DFT results

Crystal & Symmetry & System & Method & Remark & Result & measured \\
\hline
Zr4IrGa & I422 & neutral Zr vacancy, 24-atom cell & rev-vdW-DF2 & - & average DOS within approximately ±0.4 eV of the Fermi level 1.092 states/eV per atom & - \\
Al2OS5Si2 & Cm, #8 & - & PBEsol & - & volume per atom 17.4 Å^3/atom & - \\
As2Ba2Mn2O & C2/m, #12 & fluorine replacing oxygen, 1 in 4 & HSE06 & - & calculated widest band gap in the vicinity of the Fermi level 1.591 eV; calculated gap between the highest occupied and lowest unoccupied levels 0.000 eV & - \\
SSeW & Pmma, #51 & two-dimensional crystal, 1 layer & HSE12s & - & m_e* 0.31 m0 & - \\
C2FeY2 & C2/m, #12 & - & r2SCAN & doubtful & volume per atom 15.9 Å^3/atom & - \\
BiO3Sc & Pnma, #62 & - & SevenNet-l3i5 (machine-learned potential) & - & volume per atom 13.4 Å^3/atom & BiO3Sc (C2): volume = 13.73 Å³/atom (diffraction) \\
ordered InGaSe2.5Te0.5 & Cm, #8 & two-dimensional crystal, 1 layer & HSE06+D3(BJ) & doubtful & E_vac − E_CBM 4.95 eV & - \\
Au3In3BiSb2 & P3m1 & - & PET-MAD-S 1.6 (machine-learned potential) & - & softest optical mode frequency at q = 0 (negative if unstable) 16.80 cm⁻¹ & - \\
HOSeY (110) & P21/m, #11 & 12.5 Å film & PBEsol & - & E_vac − E_CBM 1.90 eV & - \\
CsCl-type RuSi & Pm-3m, #221 & indium replacing ruthenium, 1 in 16 & rMS-RPBEl & - & average DOS within approximately ±0.4 eV of the Fermi level 0.235 states/eV per atom & - \\
AgCaS3Y & C2/m, #12 & bismuth replacing sulfur (next to 4 Ag and 2 Y), 1 in 18 & PET-OMat-S+D3(BJ) (machine-learned potential) & - & substitutional energy 2.70 eV & - \\
Au2RhSc & P4/mmm, #123 & neutral gold antisite on the scandium site, 32-atom cell, from the pure elements & PET-OMat-S (machine-learned potential) & - & formation energy 2.91 eV & - \\
AuZn2Zr (110) & Fm-3m, #225 & 6.7 Å film & TM & - & average DOS within approximately ±0.2 eV of the Fermi level 0.612 states/eV per atom & - \\
Bi2GaIn2P & F222, #22 & - & rev-vdW-DF2 & - & volume per atom 33.0 Å^3/atom & - \\
NiP2 & Pnnm, #58 & silver replacing nickel, 25% Ag & LDA & - & average DOS within approximately ±0.4 eV of the Fermi level 0.376 states/eV per atom & - \\
BeCd2SeTe3Zn & Cm, #8 & - & r2SCAN & - & orientationally averaged effective hole mass (harmonic average) 0.294 m0; isotropic shear modulus μ (Hill approximation) 20.08 GPa; polycrystalline Young's modulus (Hill) 52.90 GPa; formation energy referenced to the Cm phases of BeZn3SeTe3 and BeCd3SeTe3 8.347 meV atom⁻¹; Poisson's ratio (Voigt–Reuss–Hill average) 0.317; polycrystalline longitudinal elastic wave velocity v_l 3.686 km/s & - \\
I4STl6 & P4/mnc, #128 & bromine replacing iodine, 1 in 16 & CAM-B3LYP & - & calculated widest band gap in the vicinity of the Fermi level 4.754 eV; calculated gap between the highest occupied and lowest unoccupied levels 4.754 eV & undoped I4STl6 (P4/mnc): band gap = 2.04 eV (direct) \\
ReB2-type B2W (10-10) & - & 7.6 Å film & LDA & doubtful: it includes the strain energy of another functional's geometry & surface energy 3.54 J/m² & - \\
Mn4Ti5W (110) & P4/mmm, #123 & 6.3 Å film & PBEsol & - & average DOS within approximately ±0.2 eV of the Fermi level 1.265 states/eV per atom; spin polarisation of the electronic states near the Fermi level -25.31 %; largest local spin magnetic moment μ_spin 2.043 Bohr magnetons & - \\
CsCl-type AlFe & - & tin replacing iron, 1 in 16 & r2SCAN & doubtful: the cells may be in different spin or electronic states, so their differences needn't come from the stated change & average DOS within approximately ±0.4 eV of the Fermi level 0.694 states/eV per atom; spin polarisation of the electronic states near the Fermi level -60.76 %; total spin moment m_s of the cell 18.29 Bohr magnetons; largest local spin magnetic moment μ_spin 2.276 Bohr magnetons & - \\
MgInAsSe & R3m & - & PET-OMat-S (machine-learned potential) & - & volume per atom 28.6 Å^3/atom & - \\
Si3CGe2 & P3m1 & neutral Ge vacancy (site 1 of 2), 24-atom cell & GFN1-xTB (tight binding) & - & average DOS within approximately ±0.4 eV of the Fermi level 0.289 states/eV per atom & - \\
CaTi2O4 & Cmcm & - & LDA & - & average DOS within approximately ±0.4 eV of the Fermi level 0.432 states/eV per atom & - \\
O6Ta2V & P42/mnm, #136 & platinum replacing tantalum, 1 in 8 & vdW-DF2 & not the ground state; doubtful: the moment doesn't fit the electron count, so bands are partly filled on this k-mesh & calculated gap between the highest occupied and lowest unoccupied levels 0.000 eV & - \\